PbH4 [C2/c, No. 15], under 2 GPa | DD-r²SCANH | calculated band-gap energy: 5.60 eV
K5AgO2Se [P4/mmm, No. 123], +1% uniaxial strain parallel to [001] | r²SCAN (remark: doubtful) | harmonic mean of the directional hole effective masses: 2.321 mₑ
Ba4CuAgAu2O8 [I4/mmm, No. 139], under 5 GPa | r²SCAN (remark: doubtful: the average over energy may be far from the value at the Fermi level itself, and can even change the other way) | near-Fermi-level density of states (DOS, window half-width ≈ 0.4 eV): 0.541 states/eV per atom
NiTi2Te4 [C2/m, No. 12] | r²SCAN | mass per unit volume: 6.857 g cm⁻³ | avg. NN distance rNN: 2.688 angstrom | lattice constant a: 14.14 angstrom | b lattice parameter: 3.858 angstrom | c lattice constant: 6.662 angstrom | conventional unit cell angle β: 117.7 deg
Co4Al3Ni [Immm, No. 71] | SevenNet-l3i5 (machine-learned potential) | volume: 11.7 A^3/atom
Zn4Cu3 [I4/mmm], +3% uniaxial strain along [110] | r²SCAN | volume: 12.9 A^3/atom
SnGeS3 [P2_1/c, No. 14] | r²SCAN+rVV10 | volume: 24.4 A^3/atom; vs measured: volume 24.47 Å³/atom (diffraction)
CuGeSiP3 [Cm], -1.5% biaxial strain in the (100) plane | PET-OMat-S (machine-learned potential) | volume: 18.5 A^3/atom
TaIr2 [Cmcm, No. 63] | GGA-PBEsol | calculated band-gap energy: 0.00 eV
HfZrIr2Co2Cd2 [P-4m2, No. 115], at the lattice parameters of HfZrIr2Co2In2 | MACE-MPA-0 (machine-learned potential) | B0: 157 GPa
Lu4SeS3 [Cmmm, No. 65] | r²SCAN | volume: 20.1 A^3/atom
Au2GeSe3 [Cmc2_1, No. 36] | GGA-PBEsol | formation energy per atom: -0.05 eV/atom
POF [P21] | M08-SO | calculated band-gap energy: 8.01 eV
coesite (silica) [C2/c, No. 15], biaxial ε∥ = +2%, (100) plane | r²SCAN | electron effective mass: 0.47 mₑ; vs measured: SiO2 (amorphous): electron mass 0.5 m_e (film, tunnelling effective mass, thermally grown thin oxide, Fowler-Nordheim tunnelling)
silver aluminate [Pna2_1, No. 33], under biaxial strain of +1% in the (001) plane, other dimensions fixed | GGA-PBEsol | photon energy at which the absorption coefficient reaches 10 μm⁻¹: 3.535 eV | R at 589 nm: 13.56 % | 589 nm refractive index: 2.149 | imaginary part of the refractive index at 589 nm: 0.170 | 193 nm refractive index: 2.096 | imaginary part of the refractive index at 193 nm: 0.874
C24H28N2O4 [C2/c], at 2 GPa | r²SCAN+D3(BJ) | lattice constant a: 24.39 angstrom | b lattice parameter: 5.212 angstrom | c lattice constant: 17.80 angstrom | mass per unit volume: 1.462 g cm⁻³ | avg. NN distance rNN: 1.145 angstrom | shortest H nearest-neighbour distance: 1.025 angstrom; vs measured: C24H28N2O4 (C2/c): a = 25.558, b = 5.754, c = 18.256 Å (single crystal, 173 K, single-crystal X-ray diffraction, on the paper's own axes)
La12Zn3Al [P4/mmm] | r²SCAN | mass per unit volume: 6.441 g cm⁻³ | avg. NN distance rNN: 3.491 angstrom | lattice constant a: 4.962 angstrom | c lattice constant: 19.79 angstrom | average nearest-neighbor distance at the 12-coordinate Zn site: 3.506 angstrom
magnesium manganite [Fd-3m, No. 227], at the lattice parameters of MgNi2O4 | GGA-PBEsol | net magnetization: 0.57 μ_B/atom; vs measured: unstrained MgMn2O4 (phase not stated): saturation moment per atom 0.029 μB (4.2 K, approximate)
KLaZr2O6 [Amm2] | r²SCAN | harmonic mean of the directional hole effective masses: 1.423 mₑ
Ti2InAl [P4/mmm, No. 123] | r²SCAN | volume: 17.5 A^3/atom
Hf2Nb3MoN6 [Amm2, No. 38] | SevenNet-0 (machine-learned potential) | formation energy per atom: -1.13 eV/atom
AlBiO3 [C2/m, No. 12] | r²SCAN (remark: doubtful: two programs disagree under PBEsol) | harmonic mean of the directional hole effective masses: 1.777 mₑ
GaAlP2 [P3m1, No. 156] | LDA | harmonic mean of the directional hole effective masses: 0.313 mₑ
La2MoO6 [I-42m, No. 121], under 12 GPa | r²SCANh | calculated direct gap Eg,dir: 4.746 eV | median ħω of optical transitions: 9.422 eV; vs measured: La2MoO6 (I-42m) at ambient pressure: band gap 3.65 eV (powder, absorption edge from reflection spectrum)
Sr2BiNbO6 [C2/m, No. 12] | HSE06 | calculated direct gap Eg,dir: 3.122 eV
BaRuPtO6 [P-31c] | SevenNet-l3i5 (machine-learned potential) | volume: 15.5 A^3/atom
gallium niobate [C2/m, No. 12] | HSE06+BSE | binding energy Eb of the lowest-energy direct exciton: 1.203 eV | lowest optically allowed excitonic transition energy: 4.481 eV | n(589 nm) with excitonic effects: 2.096
Sc4Pd5In [P4/mmm, No. 123] | SevenNet-l3i5 (machine-learned potential) (remark: without LO-TO splitting) | ω_max(Γ): 251 cm-1
RhPd4Zn5 [P4/mmm, No. 123], +2% uniaxial strain parallel to [001] | vdW-DF2 | volume: 15.8 A^3/atom
Cs2LiYI6 [Fm-3m, No. 225], uniaxially strained by +2% along [110], zero transverse strain | r²SCAN (remark: doubtful) | electron effective mass: 1.05 mₑ
CsIn5S8 [C2/m, No. 12] | r²SCAN | formation energy per atom: -0.90 eV/atom
Y2Ga3 [Cmcm] | r²SCAN+SOC | volume: 22.1 A^3/atom